compound  space group  case  theory  remark  result  measured
gallium phosphide  -  -  DD-RSH-CAM with spin-orbit coupling  -  computed band gap 2.29 eV  band gap = 2.25 eV (p-type)
AgCuCdSiS<sub>4</sub>  I-4  -  phonons at Γ and the response to a field (r2SCAN)  -  static permittivity, as AMSET was given it 9.4; polar phonon's effective energy 28 meV  -
Mg<sub>3</sub>TeSe<sub>2</sub>  C2/c  -  DFT-r2SCAN  -  formation energy -1.28 eV per atom  -
CoPtSn4  P4/mmm  -  DFT-r2SCAN  -  magnetic moment 0.00 μB per atom  -
Sc5Ge4  Pnma  -  r2SCAN, from the Fermi surface  -  mean plasma frequency 2.04 eV  -
Ta<sub>4</sub>Nb<sub>4</sub>Ru  R3  -  r2SCAN+rVV10  -  magnetic moment 0.00 μB per atom  -
Gd<sub>3</sub>Y<sub>5</sub>O<sub>12</sub>  P1  -  DFT-r2SCAN  without LO-TO splitting  highest zone-center phonon 583 cm⁻¹  -
MgBeTe<sub>2</sub>  Pna2<sub>1</sub>  -  DFT-r2SCAN  -  magnetic moment 0.00 μB per atom  -
Ni<sub>2</sub>TaAl  Fm-3m  -  revTPSS  -  volume 12.9 Å³ per atom  -
La2TiO5  Pnma  start: HSE06, carriers: electrons  G0W0@HSE06, with spin-orbit coupling where it matters, averaged at 300 K, over all directions  -  mean electron mass by G0W0 2.30 mₑ  -
Cu2CdSnTe2Se2  Fmm2  -  r2SCAN+rVV10  -  magnetic moment 0.00 μB per atom  -
LaCoSb2  P4/nmm  -  r2SCAN+DMFT at 600 K with a fixed double counting, paramagnetic, with an assumed rate for phonons  with mostly assumed scattering  resistivity at 600 K by DMFT 63 μΩ cm  -
niobium nitride (311) surface  Fm-3m  -  DFT-r2SCAN  perhaps lowered by a distortion  surface energy 1.77 J/m²  -
Ti<sub>3</sub>P (310) surface  P4<sub>2</sub>/n  -  DFT-r2SCAN  -  surface energy 2.15 J/m²  -
davemaoite (calcium metasilicate)  Pm-3m  -  r2SCAN0  -  volume 8.9 Å³ per atom  CaSiO3 (P-1): volume = 13.23 Å³/atom (diffraction)
Cu<sub>2</sub>PSe<sub>4</sub>  I-42m  -  DFT-r2SCAN  -  root-mean-square Fermi velocity 2.14 10⁵ m/s; plasma frequency along a 2.39 eV; plasma frequency along b 2.39 eV; plasma frequency along c 2.18 eV  -
Gd<sub>3</sub>Cu<sub>3</sub>Sb<sub>4</sub>  I-43d  -  DFT-r2SCAN  -  shear modulus 54 GPa; Young's modulus 132 GPa  -
Sc5Rh2In4  Pbam  -  r2SCAN, for the best-conducting or the mean polarisation  above a zero of ε1 at 2.07 eV that is too damped to count  energy of the lowest plasmon for the best-conducting or the mean polarisation 12.54 eV  -
Cu<sub>2</sub>ZnSnTe<sub>3</sub>Se  Cm  -  r2SCAN+rVV10  -  formation energy -0.29 eV per atom  -
Y<sub>4</sub>O<sub>4</sub>S<sub>3</sub>  Amm2  -  DFT-r2SCAN  -  volume 16.9 Å³ per atom  -
In<sub>2</sub>SnSe  I-42d  -  r2SCAN+rVV10  -  magnetic moment 0.00 μB per atom  -
Sr3ZnPtO6  R-3c  -  HSE06+D3  -  computed least direct gap 4.65 eV; density 7.14 g/cm³; energy above competing phases -35 meV/atom  -
copper aluminum ditelluride  I-42d  -  r2SCANh, of the electrons alone, at long wavelengths  -  birefringence 0.008; refractive index 2.798  refractive index = 3.3 (chalcopyrite)
MgV<sub>5</sub>O<sub>12</sub>  P1  -  r2SCAN+U  -  free path beyond which half of the heat is carried at 300 K by the Boltzmann equation in r2SCAN+U 10.1 nm; share of the heat-carrying phonons' scattering that is by four-phonon collisions at 300 K by the Boltzmann equation in r2SCAN+U 24.7 %; share of the lattice thermal conductivity in r2SCAN+U at 300 K that is left in grains of 50 nm 77.3 %  -
Tb<sub>3</sub>Ni<sub>13</sub>B<sub>2</sub>  P6/mmm  -  r2SCAN+rVV10  4f levels left out  computed band gap 0.00 eV  -
Mn3WO6  R-3  -  r2SCAN+U+rVV10  without LO-TO splitting  highest zone-center phonon 809 cm⁻¹  -
Nb<sub>2</sub>VB<sub>6</sub>  P6/mmm  -  DFT-r2SCAN  -  bulk modulus 295 GPa  -
CrSnSbO<sub>6</sub>  P4<sub>2</sub>nm  -  r2SCAN+U, with HSE06's ε∞  -  highest vibration at Γ, with the longitudinal shift 785 cm⁻¹  -
Nb7Mo5  Cmmm  -  r2SCAN, from the optical spectrum  -  plasma energy of the free electrons 7.42 eV  -
Tb<sub>4</sub>GeSi<sub>3</sub>  Pmm2  -  Meep, on r2SCAN  -  wire-grid extinction ratio at 365 nm 33.1 dB; wire-grid transmittance at 365 nm 64 %  -
Cr3S4-type FeTi2S4  C2/m  -  DFT-r2SCAN  -  magnetic moment 0.31 μB per atom  -
Ho<sub>3</sub>ScO<sub>6</sub>  R-3  temperature: 300, mass of: Ho, mass: 88.9  Boltzmann equation in r2SCAN, with Ho's mass set to 88.9  -  mean lattice thermal conductivity at 300 K by the Boltzmann equation in r2SCAN, with one element's mass changed 13.30 W/(m K); lattice thermal conductivity in its best direction at 300 K by the Boltzmann equation in r2SCAN, with one element's mass changed 13.67 W/(m K); lattice thermal conductivity in its worst direction at 300 K by the Boltzmann equation in r2SCAN, with one element's mass changed 12.57 W/(m K); ratio of the best direction's lattice thermal conductivity to the worst's at 300 K by the Boltzmann equation in r2SCAN, with one element's mass changed 1.09; mean lattice thermal conductivity with one isotope of each element at 300 K by the Boltzmann equation in r2SCAN, with one element's mass changed 13.30 W/(m K); mean width of the phonons, as a share of their frequency, at 300 K by the Boltzmann equation in r2SCAN, with one element's mass changed 1.37 %  -